r²SCAN+U run on manganese monoxide (MnO) (I-4m2) finished: volume per atom = 13 Å³ per atom [measured: MnO (Fm-3m): volume = 10.98 Å³/atom (diffraction)]
r²SCAN+rVV10 run on Ag2Ba2KLiTe6 (Pmmn) finished: volume per atom = 31 Å³ per atom
DFT-r2SCAN run on B2ReV (I41md) finished: volume per atom = 9 Å³ per atom
DFT-r2SCAN run on magnesium silicide (Mg2Si) (Fm-3m) finished: volume per atom = 21 Å³ per atom [measured: volume = 21.34 Å³/atom (diffraction)]